Simulation summary

[r²SCAN] Ce2CmN3 (space group Immm): Ce-5d N(EF) per eV per Ce atom = 0.18, Ce-4f N(EF) per eV per Ce atom = 1.48, Cm-6d N(EF) in states per eV per Cm atom = 0.20, Cm-5f N(EF) in states per eV per Cm atom = 0.067, N-2p N(EF) per eV per N atom = 0.030
[r²SCAN] CaN₂ (space group I4/mmm): maximum sphere-projected spin moment = 0.25 Bohr magnetons
[HSE] Ba₂In₂O₅ (space group I4̄2m): theoretical band gap = 3.01 eV [expt.: Ba2In2O5 (Ima2): optical gap 2.94 eV (at an unstated temperature, by diffuse reflectance spectroscopy, on a polycrystal)]
[r²SCAN] Ca₂AgAu₇ (space group P4̄m2): ratio of absorption cross-section to particle volume for a small sphere suspended in water at wavelengths of 400 to 700 nm = 27 μm²/μm³, ratio of absorption cross-section to particle volume for a small sphere suspended in water at wavelengths of 700 to 1350 nm = 6.2 μm²/μm³
[r2SCAN+U] ilmenite-type CoTiO₃: K0 = 194 GPa
[r²SCAN] CsCa(CO₃)F (space group P6̄2m): average Bader volume of Cs = 32.0 Å3, average Bader volume of Ca = 11.9 Å3, average Bader volume of C = 3.5 Å3, average Bader volume of O = 15.6 Å3, average Bader volume of F = 17.3 Å3
[r²SCAN] SrRu₂Ga₅ (space group Immm): Sr-4d N(EF) per eV per Sr atom = 0.36, Ru-4d N(EF) per eV per Ru atom = 0.85, Ga-4s N(EF) per eV per Ga atom = 0.034, Ga-4p N(EF) per eV per Ga atom = 0.30
[r²SCAN] PdAu₅Ga₄ (space group C2/m): reflectance at a wavelength of 450 nm = 60 %, reflectance at a wavelength of 550 nm = 62 %, reflectance at a wavelength of 633 nm = 70 %, reflectance at a wavelength of 650 nm = 71 %
[r²SCAN] Sr₂Fe₄GeP₃ (space group Amm2): E_f = -0.63 eV atom⁻¹
[r²SCAN] Cu₆CmO₈Cl (space group Fm3̄m): formation energy with SOC = -1.219 eV atom⁻¹, Fermi-level density of states g(EF) in the presence of SOC = 0.13 per eV per atom
[r²SCAN] Ti4C2As (space group Cmcm) (remark: metallic, and in good metals electrons carry most of the heat): Pugh ratio (K/G) = 1.58, longitudinal wave speed cL = 8.07 km/s, transverse sound velocity = 4.72 km/s, Debye sound velocity vD = 5.24 km/s, Debye characteristic temperature = 666 K, glass limit of κ_lat = 1.8 W/(m K)
[r²SCAN] WMoFeB2 (space group Imm2): V/N = 10.3 A^3/atom
[r²SCAN] BaAgScS3 (space group Pnma): n-type DOS effective mass = 1.5 m_e, effective conduction band density of states (300 K) = 4.6e+19 per cm³, CB1–CB2 separation = 0.00 eV, hole eff. mass = 0.90 m_e, valence-band density-of-states effective mass = 1.1 m_e, valence-band effective DOS at 300 K = 2.9e+19 per cm³
[r²SCAN] Mg₂Rh₃P (space group R3̄m): g(EF) = 0.52 per eV per atom
[r²SCAN] HfMnRuIr (space group F4̄3m): shear modulus G = 88.0 GPa, Young's modulus = 231 GPa, Poisson's ratio (μ) = 0.32, ρ_calc = 14.1 g/cm3, bulk modulus B = 209 GPa, universal anisotropy = 0.10
[r2SCAN+U] CaMn2ZrO6 (space group R3): stiffness matrix element C11 = 286 GPa, stiffness matrix element C12 = 143 GPa, stiffness matrix element C13 = 86.1 GPa, stiffness matrix element C33 = 168 GPa, stiffness matrix element C44 = 62.6 GPa, stiffness matrix element C14 = 4.4 GPa